First-principles data

Compound & Space group & System & Theory & Remark & Highest Γ-point phonon frequency [cm-1] & expt. \\
\hline
anatase TiO2 & I41/amd & +2.4% uniaxial strain along [001] & GFN1-xTB (tight binding) & without LO-TO splitting & 543 & unstrained TiO2 (anatase, I41/amd): highest zone-centre phonon = 639 cm⁻¹ (powder, Raman) \\
CdPb2Te3 & C2 & - & PET-OMat-S (machine-learned potential) & without LO-TO splitting & 131 & - \\
YAu2Cd & Fm-3m, no. 225 & - & GGA-PBEsol & without LO-TO splitting & 160 & - \\
B32 LiGa & - & - & GGA-PBEsol & without LO-TO splitting & 366 & - \\
Ga5AlAs6 & C222, no. 21 & - & MACE-MPA-0 (machine-learned potential) & without LO-TO splitting & 333 & - \\
HgBa2CuO4 & P4/mmm, no. 123 & biaxial ε∥ = +3%, (001) plane & r2SCAN meta-GGA & without LO-TO splitting & 615 & - \\
NaAgSe & P4/nmm, no. 129 & under biaxial strain of +1.5% in the (001) plane, other dimensions fixed & GGA-PBE & doubtful: the pseudopotential, basis or grid may have caused an error; without LO-TO splitting & 146 & - \\
W3ReO12 & Im-3m & - & PET-OMAD-S (machine-learned potential) & without LO-TO splitting & 992 & - \\